r2SCAN run on HfMn3N [Pm-3m] finished: bulk modulus = 147 GPa
r2SCAN run on Zn2SiO4 [P21/c] finished: volume = 11 Å³/atom; vs experimental value: Zn2SiO4 (R-3): volume 12.46 Å³/atom (diffraction)
r2SCAN run on MgZr(SO4)3 [R3c] finished: energy of formation = -2.1 eV/atom
r2SCAN+U run on La3TiO6 [P21/m] finished: net moment = 0.0 μB/atom
r2SCAN run on LaCo2Cu2Ag [Cmmm] finished: density = 8.40 g/cm³, cohesive energy = 4.01 eV/atom, states at Fermi level = 0.438 per eV per atom
r2SCAN run on Mn2PtAl [I-4m2] finished: volume = 14 Å³/atom
r2SCAN+U run on Cu3FeGaRh3O9 [P3m1] finished: energy of formation = -1.2 eV/atom
r2SCAN+U run on InVO3 [P-1] finished: magnetisation = 0.00 T, lead of parallel spins over the best other order = -14 meV per magnetic atom
r2SCAN+rVV10 run on (310) thiospinel CuV2S4 surface finished: work function = 5.5 eV
r2SCAN run on CaScAlSiO6 [P2_1/c] finished: volume = 12 Å³/atom
a test of r2SCAN+U's magnetic order (no splitting calculated) run on LiMo2O4 [Imma] (remark: not an altermagnet, but too close in energy to one to be ranked) finished: mean altermagnetic splitting in HSE06 = 0.000 eV
r2SCANh run on LiAgAl2S4 [I-4] finished: net moment = 0.0 μB/atom
r2SCAN+rVV10 run on LaMnSbTe [P4/nmm] finished: largest atomic moment = 4.18 μB, magnetisation = 0.00 T, size of the spin polarisation at Fermi level = 0.00 %, lead of parallel spins over the best other order = -145 meV per magnetic atom
r2SCAN+U run on BaLa2MnO6 [C2/m] (remark: the magnetic order is undecided) finished: net moment = 0.3 μB/atom
r2SCAN run on HfNb4C5 [I4/m] finished: net moment = 0.0 μB/atom
r2SCAN+U+rVV10 run on Cu2NiO3 [Pmmn] finished: net moment = 0.0 μB/atom
PBEsol+DMFT at 600 K with J = 1 eV and a fixed double counting, paramagnetic run on BaFeZnP2 [P4/nmm], j: 1.0, double counting: fixed, kelvin: 600 finished: paramagnet's gap by DMFT = 0.0 eV, mass enhancement by DMFT = 2.10, electronic heat capacity coefficient γ by DMFT, per formula unit = 10.7 mJ/(mol K²), paramagnet's largest lasting local moment along one axis by DMFT = 0.90 μB, largest instantaneous local moment along one axis by DMFT = 2.10 μB
r2SCAN run on Ag2ZnRuO4 [C2/m] finished: energy of formation = -0.9 eV/atom
r2SCAN+U run on CoPd2ZrO6 [Cm] finished: largest atomic moment = 2.63 μB, magnetisation = 0.00 T, lead of parallel spins over the best other order = -5 meV per magnetic atom
PET-MAD, harmonic, on a structure that the potential relaxed and DFT didn't run on SrO2 [I4/mmm] finished: lowest optical phonon at Γ (negative if imaginary) by a learned potential = 133 cm⁻¹, highest phonon at Γ without the LO shift by a learned potential = 903 cm⁻¹, lowest phonon among the waves that double the cell (negative if imaginary) by a learned potential = 47 cm⁻¹, most imaginary phonon (negative, or 0 if there is none) by a learned potential = 0 cm⁻¹, top of the phonon spectrum by a learned potential = 910 cm⁻¹, mean phonon frequency by a learned potential = 263 cm⁻¹; vs experimental value: highest zone-centre phonon 865 cm⁻¹ (powder, Raman)
r2SCAN run on Ti3Nb2Sb [Ama2] finished: energy of formation = -0.3 eV/atom
r2SCAN run on YScO2(O2) [Cm] finished: energy of formation = -3.2 eV/atom
r2SCAN+D4 run on (100) As2Se3 surface [C2/m] finished: surface energy = 0.2 J/m2
r2SCAN+rVV10 run on ScAlZrSe5 [C2/m] finished: density = 4.60 g/cm³, energy above competing phases = 40 meV/atom, cohesive energy = 4.91 eV/atom
r2SCAN run on NbCoC [P4/nmm] finished: shear modulus = 110 GPa, Young's modulus = 286 GPa
HSE06 run on SrNi6PtAl6O18 [R-3] finished: Young's modulus in HSE06 = 270 GPa, shear modulus in HSE06 = 108 GPa, bulk modulus = 182 GPa
r2SCAN run on LaNbO [P2_1/m] finished: volume = 18 Å³/atom
r2SCAN run on YMo2N3 [P-3] finished: net moment = 0.0 μB/atom
r2SCAN run on Cu2SiO3 [P1] finished: calculated least direct gap = 0.23 eV
r2SCAN+rVV10 run on AlZr2Se6 [P1] finished: net moment = 0.0 μB/atom
r2SCAN run on SrMoO3 [C2/c] finished: net moment = 0.0 μB/atom
PBEsol run on Cr3GeC [Cmcm] finished: shear modulus = 116 GPa, Young's modulus = 297 GPa